First-principles data

Q: What does DFT (PBEsol) give for Ta<sub>3</sub>VSe<sub>10</sub> (space group #8) (+1% biaxial strain parallel to (001))?
A: The volume is 28 Å³/atom.

Task: estimate the SevenNet-l3i5 (machine-learned potential) result for half-Heusler VNiSb.
Answer: volume 17 Å³/atom

In the lab, NbN (P-6m2) at ambient pressure shows a volume of 10.44 Å³/atom (diffraction).
Q: What does rSCAN give for WC-type NbN (space group P-6m2) (at 9 GPa)?
A: The volume is 11 Å³/atom.

Q: What does DFT (PBE) give for W<sub>3</sub>Ni<sub>2</sub>Al<sub>4</sub> (space group #21)?
A: The volume is 14 Å³/atom.

Q: What does DFT (PBE) give for TaSbO<sub>5</sub> (space group #107)?
A: The volume is 19 Å³/atom.

Experiment gives Ag2O (Pn-3m) a volume of 17.98 Å³/atom (diffraction).
Q: What does DFT (PBE) give for cubic disilver oxide (space group #224)?
A: The volume is 19 Å³/atom.

Q: What does DFT (PBE) give for WMoN2 (space group Cc)?
A: The volume is 10 Å³/atom.

Q: What does DFT (PBEsol) give for Ga<sub>3</sub>Al<sub>2</sub>Sb<sub>5</sub> (space group #160)?
A: The volume is 29 Å³/atom.

Q: What does PBE+D3 give for SrSbP (space group P4/nmm) (+0.8% biaxial strain in the (001) plane)?
A: The volume is 30 Å³/atom.

As measured, Sr2GaTaO6 (I4/m) has a volume of 12.27 Å³/atom (298 K, diffraction).
Q: What does PET-OMat-S (machine-learned potential) give for Sr<sub>2</sub>GaTaO<sub>6</sub> (strontium gallium tantalate) (space group #87)?
A: The volume is 13 Å³/atom.

Task: estimate the DFT (PBE) result for Ta<sub>2</sub>TiC<sub>3</sub> (space group #12) (uniaxial strain ∥ [100]: -4.5%).
Answer: volume 11 Å³/atom

Measurements on LiGaO2 (Pna21) find a volume of 10.75 Å³/atom (diffraction).
Task: estimate the SevenNet-0 (machine-learned potential) result for β-lithium metagallate.
Answer: volume 11 Å³/atom